1. ZrTiO₄ (C2/m), (001)-plane biaxial strain: -1.5%, cell clamped out of plane: GGA-PBEsol computed minimum direct band gap 2.916 eV; vs experimental value: unstrained ZrTiO4 (alloy, Pbcn): band gap = 3.65 eV (diffuse reflectance at room temperature)
2. LiLaTi₂O₆ (I4̄2m), under 9 GPa: PBEsol0 computed minimum direct band gap 4.444 eV
3. BAl₃N₄ (P4̄3m): HSE06 computed minimum direct band gap 4.665 eV
4. SnSi₃ (Cmcm): r²SCAN computed minimum direct band gap 0.631 eV
5. chalcopyrite ZnGeP2 (I-42d), -3% biaxial strain in the (001) plane, other dimensions held: r²SCAN computed minimum direct band gap 1.663 eV; vs experimental value: unstrained ZnGeP2 (chalcopyrite, I-42d): smallest direct gap = 2.37 eV (298 K)
6. AlN: GW (G0W0 from LDA) computed minimum direct band gap 6.045 eV; vs experimental value: band gap = 6.2 eV (wurtzite, 300 K, direct)
7. HfZrO₄ (P4̄m2), (001) plane strained biaxially by -0.8%: HSE06@PBE computed minimum direct band gap 6.466 eV
8. ScAuSn (F4̄3m), constrained to the LuAuSn lattice: GGA-PBEsol (remark: doubtful: the gap is so narrow that the bands may be crossed or inverted) computed minimum direct band gap 1.223 eV
9. Mo₂Te₃S, 2D sheet, +1.2% in-plane biaxial strain: HSE06@PBE computed minimum direct band gap 1.415 eV
10. Pb₂TiSnO₆ (Pmm2): WC computed minimum direct band gap 2.081 eV
11. YInTe₂Cl₂, 2D sheet: GGA-PBE computed minimum direct band gap 1.870 eV
12. PbZnTe2 (P-6m2): HSE06@PBE computed minimum direct band gap 0.957 eV
13. TiSnPt₂S₈ (C2/m): HSE06 computed minimum direct band gap 1.335 eV
14. Na₆AsBi (P6̄m2): HSE06 computed minimum direct band gap 0.217 eV
15. YInN₂ (P4/nmm), (001)-plane biaxial strain: +1.5%, cell clamped out of plane: HSE06@PBE computed minimum direct band gap 1.773 eV
16. CdZn₅SeTe₅ (P3m1), (112̄0) plane strained biaxially by +2.4%: vdW-DF computed minimum direct band gap 0.442 eV